First-principles data

crystal, symmetry, theory, volume [Å³ per atom], experimental value
marcasite-type OsP2, Pnnm, BEEF-vdW, 15.0, volume = 14.64 Å³/atom (diffraction)
CaTa4O11, P6322, AM05, 12.8, volume = 12.81 Å³/atom (diffraction)
LiClO4, Pnma, AM05, 12.7, "volume = 11.91 Å³/atom (173 K, diffraction)"
Cu3SbSe4, No. 121, LDA, 21.4, volume = 22.59 Å³/atom (diffraction)
C15 Rh2Sm, -, revPBE+D3, 17.5, volume = 17.61 Å³/atom (diffraction)
K2AgIn3Se6, C2/c, optB88-vdW, 30.7, "volume = 29.69 Å³/atom (293 K, diffraction)"
YB6, No. 221, r2SCAN0, 9.7, -
CdI2-type CoBr2, -, r2SCAN+D4, 24.6, -